DFT results

| Compound | Space group | Case | experimental value | Method | Remark | Result |
|---|---|---|---|---|---|---|
| La8In6AlTl | Fmm2 | - | - | PET-MAD-S 1.6 (machine-learned potential) | - | formation energy -0.62 eV/atom |
| Pb₂SrBr₆ | R3̄m | in the unit cell of CaPb₂Br₆ | - | r2SCAN+rVV10 | doubtful | m_h* (harmonic average over directions) 1.249 m₀ |
| Al₅Ag₂Ti | I4/mmm | - | - | MACE-MPA-0 (machine-learned potential) | - | Hill-averaged shear modulus G_H 42.94 GPa; Young's modulus E in the Hill approximation 111.3 GPa; second-order elastic constant C11 159.0 GPa; second-order elastic constant C12 95.52 GPa; second-order elastic constant C13 67.66 GPa; second-order elastic constant C33 91.07 GPa |
| ZrTeS2 | Pm | +2% biaxial strain in the (001) plane | - | HSE06+D3(BJ) | - | theoretical smallest direct gap 0.975 eV |
| tetramanganese nitride | Pm3̄m | biaxially strained by +1.5% in the (110) plane | unstrained Mn4N (Pm-3m): volume 11.57 Å³/atom (diffraction) | SevenNet-l3i5 (machine-learned potential) | - | atomic volume 10.7 Å^3/atom |
| WSCl4 | P-1 | - | - | DFT (LDA) | - | theoretical energy gap 1.51 eV |
| CoRuNb | P6₃/mmc | - | - | DFT (LDA) | - | electronic density of states near the Fermi level (within about 0.2 eV) 0.748 states/eV per atom |
| Ca2SiS4 | P21/m | - | - | PET-OMat-S (machine-learned potential) | - | atomic volume 22.7 Å^3/atom |
| Ti8Pt | I4/mmm | - | - | DFT-r2SCAN | - | atomic volume 16.6 Å^3/atom |
| CrSn | P212121 | - | - | DFT-PBEsol | - | atomic volume 17.3 Å^3/atom |
| Mn₃O | P6₃22 | in the unit cell of Mn₃N | - | DFT-PBEsol | - | net magnetization 0.70 μB per atom |
| ZnWO4 | P2/c | at 20 GPa | - | DFT-PBEsol | - | CBM effective mass 1.35 m₀ |
| Ru₂B₃ | P6₃/mmc | under +1.12% shear between [112̄0] and [0001] | - | DFT (LDA) | - | electronic density of states near the Fermi level (within about 0.2 eV) 0.209 states/eV per atom |
| In₂GeO | I4̄2d | - | - | DFT-HSE06 | doubtful: the average over energy may be far from the value at the Fermi level itself, and can even change the other way | electronic density of states near the Fermi level (within about 0.2 eV) 0.073 states/eV per atom |
| ZnAg₂SiSe₂Te₂ | C2 | - | - | DFT-r2SCAN | - | formation energy -0.31 eV/atom |
| ZnBa₃P₂O | P4/mmm | - | - | DFT-HSE06 | - | atomic volume 31.3 Å^3/atom |
| aluminum monoselenide | Fm3̄m | - | - | DFT-PBEsol | - | formation energy -0.45 eV/atom |
| CrB-type zirconium monosilicide | - | +2.25% uniaxial strain parallel to [100] | - | DFT-PBEsol | - | electronic density of states near the Fermi level (within about 0.2 eV) 0.271 states/eV per atom; ⟨v_F⟩ 4.744 10⁵ m/s; E_strained − E_unstrained 4.431 meV/atom; uniaxial stress (+ tensile, − compressive) 3.750 GPa |
| Y₄CuAg₃Te₈ | P4̄ | - | - | PET-OMat-S+D3(BJ) (machine-learned potential) | - | formation energy -0.64 eV/atom |
| ZrCdSi₂O₇ | C2 | -3% uniaxial strain parallel to [100] | - | G0W0+BSE | - | binding energy of the first direct exciton 0.604 eV; lowest dipole-allowed exciton energy 5.959 eV; BSE refractive index at 589 nm 1.837 |
| ZrSe3 | Cmcm | at 1 GPa | - | r2SCAN+D3(BJ) | - | lattice parameter along the a axis 5.387 Å; lattice parameter b 18.81 Å; lattice parameter c 3.743 Å; ρ_calc 5.746 g cm⁻³; average nearest-neighbor distance ⟨d_NN⟩ 2.539 Å; shortest bond length from Zr to its first coordination sphere 2.727 Å |
| Co2Rh3NiAl6 | Pm | - | - | DFT-r2SCAN | - | electronic density of states near the Fermi level (within about 0.4 eV) 0.419 states/eV per atom |
| YScAl2N4 | R3m | - | - | DFT-r2SCAN | - | atomic volume 10.6 Å^3/atom |
| Nb₆HfC₂N₅ | Imm2 | - | - | DFT-r2SCAN | - | atomic volume 11.1 Å^3/atom |